Calculated properties

At the r2SCAN level, ZnCu2SiTe2S2 [Fmm2, No. 42] (remark: without LO-TO splitting) shows a highest zone-center phonon frequency of 420 cm⁻¹.
At the r2SCAN level, fergusonite-type TaNdO4 shows a mean on site force constant (Nd) of 221 N/m, a mean on site force constant (Ta) of 626 N/m and a mean on site force constant (O) of 225 N/m.
At the PBEsol + SOC level, Sc4RhIr2 [R-3m] shows an electron phonon coupling lambda of 0.24, a three lowest branches share of lambda of 28 %, a superconducting temperature of 0.00 K, a superconducting temperature anisotropic of 0.00 K, a Sommerfeld coefficient with phonon enhancement of 11 mJ/(K² mol of formula units) and a states of both spins at Fermi level of 0.55 per eV per atom.
At the r²SCAN+rVV10 and r²SCAN level, struvite-(K) (KMgPO4·6H2O) shows a strongest Raman line of 3297 cm-1, a strongest Raman line percent of area of 28, a strongest Raman line efficiency of 66 ×10⁻⁹ per cm per sr, a total Raman efficiency of 240 ×10⁻⁹ per cm per sr and a mean electronic permittivity of 2.23.
According to r2SCAN, CdSO4·H2O [P21/c, No. 14] (T = 300 K) has a lattice thermal conductivity within one 100 nm grain (a) of 1.5 W/(m K), a lattice thermal conductivity within one 100 nm grain (b) of 1.4 W/(m K) and a lattice thermal conductivity within one 100 nm grain (c) of 1.0 W/(m K).
At the r²SCAN+U level, VMnBiO5 [P-1, No. 2] (T = 300 K) shows a frequency below which heat is carried (50%) of 37 cm-1 and a frequency below which heat is carried (90%) of 153 cm-1.
At the r²SCAN+rVV10 level, TeSe2 [C2, No. 5] (T = 300 K) shows a median free path (heat carriers) of 17 nm, a median speed (heat carriers) of 1.8 km/s and a median lifetime (heat carriers) of 9.5 ps.
At the HSE06 + SOC level, free carriers (electrons) in B3 BeS shows a Seebeck coefficient at 300 K (doping 1e+18 per cm³) of -468 μV/K, a Seebeck coefficient at 300 K (doping 1e+19 per cm³) of -273 μV/K, a Seebeck coefficient at 300 K (doping 1e+20 per cm³) of -105 μV/K and a Seebeck coefficient at 300 K (doping 1e+21 per cm³) of -26 μV/K.
At the r²SCAN + SOC level, free carriers (electrons) in Ta6BaO16 [Amm2, No. 38] shows a Seebeck coefficient at 300 K (doping 1e+18 per cm³) of -556 μV/K, a Seebeck coefficient at 300 K (doping 1e+19 per cm³) of -360 μV/K, a Seebeck coefficient at 300 K (doping 1e+20 per cm³) of -176 μV/K and a Seebeck coefficient at 300 K (doping 1e+21 per cm³) of -45 μV/K.
According to HSE06, O 1s in CoBiBa2O6 [I4/mmm, No. 139] has a binding energy from the valence band top of 526.59 eV.
According to r2SCAN, zinc-blende BeSe [F-43m] has a highest mode slope of 9.0 cm-1/GPa, a highest mode Gruneisen parameter of 1.45, a least Gruneisen parameter of modes from 50 cm-1 of 1.45 and a bulk modulus of 80 GPa. As measured, it has a bulk modulus of 92.2 GPa (zinc blende (B3), powder, 300 K).
According to r²SCAN+rVV10, CdMgSeS [P3m1, No. 156] has an isochoric specific heat at 298 K of 0.372 J/(g K).
According to r2SCAN, Sn2Mg6Si [Immm, No. 71] (T = 600 K) has a lattice thermal conductivity (a) of 2.6 W/(m K), a lattice thermal conductivity (b) of 2.4 W/(m K) and a lattice thermal conductivity (c) of 2.3 W/(m K).
According to r²SCAN + SOC, Al2CuAgTe4 [I-4, No. 82] has a undoped conductivity over relaxation time (a, 900 K) of 0.00046 ×10¹⁸ per Ω m s and a undoped conductivity over relaxation time (c, 900 K) of 0.00044 ×10¹⁸ per Ω m s.
According to r²SCAN+U, Mn-cordierite (Al4Mn2Si5O18) (T = 300 K) has a lattice thermal conductivity of 5.1 W/(m K), an isotopically pure lattice thermal conductivity of 5.1 W/(m K), a lattice thermal conductivity in 100 nm grains of 3.4 W/(m K), a lattice thermal diffusivity of 2.7 mm²/s, an isochoric heat capacity of 1.91 MJ/(m³ K) and a heat capacity weighted anharmonic linewidth percent of frequency of 1.6.
At the r2SCAN level, Cu4CaP2 [P42/mnm, No. 136] shows a highest phonon frequency of 347 cm-1, a mean phonon frequency of 187 cm-1, a Debye temperature of the mean phonon frequency of 359 K, a widest phonon gap of 28 cm-1, a zero point energy of 34.8 meV/atom and an isochoric specific heat at 298 K of 0.454 J/(g K).